DFT results

| crystal | symmetry | case | functional | volume [Å³ per atom] | expt. |
|---|---|---|---|---|---|
| InAl₂Sb₂As | P3m1, trigonal | at a pressure of 6 GPa | PBEsol | 26.2 | - |
| scheelite strontium tungstate | I4₁/a, tetragonal | at a pressure of 8 GPa | r2SCAN | 13.4 | - |
| Ge9C | R3m | - | PBEsol | 20.7 | - |
| zirconium tetraiodide | P4̄3m, cubic | under biaxial strain of -1% in the (001) plane | rev-vdW-DF2 | 45.8 | - |
| In₂Ga₂Se₃Te | P3m1, trigonal | under biaxial strain of -4.5% in the (0001) plane | PBE+D3 | 27.2 | - |
| CaCO3 | Ama2 | at 5 GPa | PET-OMat-S (machine-learned potential) | 11.8 | CaCO3 (Ama2) at ambient pressure: volume = 12.51 Å³/atom (293 K, diffraction) |
| Zn₂HfSiO₆ | R3, rhombohedral | - | SevenNet-0 (machine-learned potential) | 10.3 | - |
| Mn-Ni-Al-Sn compound MnNiAlSn | F4̄3m, cubic | - | PET-OMat-S (machine-learned potential) | 15.7 | - |
| GeZrO4 | Pmn21 | - | SevenNet-l3i5 (machine-learned potential) | 11.5 | GeZrO4 (I41/a): volume = 10.41 Å³/atom (diffraction) |
| GeSi5N8 | Pm | -0.8% uniaxial strain along [100] | GFN1-xTB (tight binding) | 11.5 | - |
| sodium tantalum niobium oxide (Na₂TaNbO₆) | Pmm2, orthorhombic | at a pressure of 12 GPa | rSCAN | 11.8 | - |
| Mo-Co compound MoCo₉ | P6̄m2, hexagonal | - | PBEsol | 10.9 | - |